Simulation summary

HSE06 run on (11-20)-oriented TaNb3C2N2 surface [P-6m2, no. 187], 6.0 Å thick film finished: calculated bandgap energy = 0.00 eV
HSE06 run on (11-20)-oriented Sn3SeTe2 surface [P-3m1, no. 164], 8.7 Å thick film finished: calculated bandgap energy = 1.07 eV
TASK run on (0 1 0)-oriented Ca2MgSbBi surface [Cmc21, no. 36], 8.7 Å thick film finished: calculated bandgap energy = 1.28 eV
r2SCAN+SOC run on La2Zr3Zn2 [R3m], (11-20) surface, 5.1 Å film finished: calculated bandgap energy = 0.00 eV
HSE06 run on MoRuNi, (010) surface slab, around 8 Å in thickness, indices relative to the ordered structure's axes, outermost Ni exchanged for Ir finished: calculated bandgap energy = 0.00 eV
HSE06 run on (10-10)-oriented VMoSi surface [P-62m, no. 189], 11.5 Å thick film finished: calculated bandgap energy = 0.00 eV
HSE06 run on MgPb4S4Se [Imm2], (100) surface, 4.1 Å film finished: calculated bandgap energy = 2.49 eV
HSE06 run on Hf6CN [P312, no. 149] finished: calculated bandgap energy = 0.00 eV
HSE06 run on MoW2Pt6Cu3 [Cmmm, no. 65] finished: calculated bandgap energy = 0.00 eV
GAM run on In2TeSe [R-3m, no. 166] finished: calculated bandgap energy = 0.00 eV
HISS+SOC run on (11-20)-oriented BaHfAu2Ga2 surface [P-6m2, no. 187], 8.9 Å thick film finished: calculated bandgap energy = 0.00 eV
HSE06 run on Nb4Rh [R-3m], (0001) surface, 13.8 Å film finished: calculated bandgap energy = 0.00 eV
r2SCAN run on Cs2PdSb2 [Cmcm], (010) surface, 22.6 Å film finished: calculated bandgap energy = 0.98 eV
HSE06 run on (1 1 0)-oriented V8Co surface [I4/mmm, no. 139], 18.5 Å thick film finished: calculated bandgap energy = 0.00 eV
HSE06 run on (1 0 0)-oriented MgLa2 surface [Cmcm, no. 63], 3.8 Å thick film finished: calculated bandgap energy = 0.00 eV
HSE06 run on orthorhombic cobalt diselenide finished: calculated bandgap energy = 0.00 eV; vs lab value: CoSe2 (Pa-3): band gap = 0 eV (a metal, no gap)
HISS run on Ti5WRu6 [Immm, no. 71] finished: calculated bandgap energy = 0.00 eV
HSE06+D3(BJ) run on In2Ga2Se3Te [Pm] finished: calculated bandgap energy = 1.08 eV
HISS run on Mo4S5Se2Te [Pm, no. 6], ultrathin sheet, N = 3 layers finished: calculated bandgap energy = 0.97 eV
HSE06 run on (11-20)-oriented Au2Cu2Sn3Bi surface [P3m1, no. 156], 6.4 Å thick film finished: calculated bandgap energy = 0.00 eV
PBEsol+DMFT run on (10-10)-oriented Sr2Ni3 surface [P-3m1, no. 164], 3.5 Å thick film finished: calculated bandgap energy = 0.00 eV
HSE03 run on ScRhAs [P-62m, no. 189] finished: calculated bandgap energy = 0.00 eV
HSE06 run on Fe4SeS5 [C2, no. 5] (remark: doubtful) finished: calculated bandgap energy = 0.51 eV
PBEsol run on HfSeTe [F-43m, no. 216] finished: calculated bandgap energy = 0.00 eV